Calculated properties

PBEsol predicts that NbMo in No. 221 (remark: without LO-TO splitting) has a highest zone-center phonon frequency of 257 cm⁻¹.

PBEsol gives MgZnO₂ in No. 187 (remark: without LO-TO splitting) a highest zone-center phonon frequency of 506 cm⁻¹.

PBEsol gives rock-salt rubidium chloride (pressure: 2 GPa) (remark: without LO-TO splitting) a highest zone-center phonon frequency of 141 cm⁻¹. In experiments on RbCl (Fm-3m), the highest zone-centre phonon is 118 cm⁻¹ (film, far-infrared transmission).

LDA predicts that TaCu2Ga in Fm-3m (remark: without LO-TO splitting) has a highest zone-center phonon frequency of 194 cm⁻¹.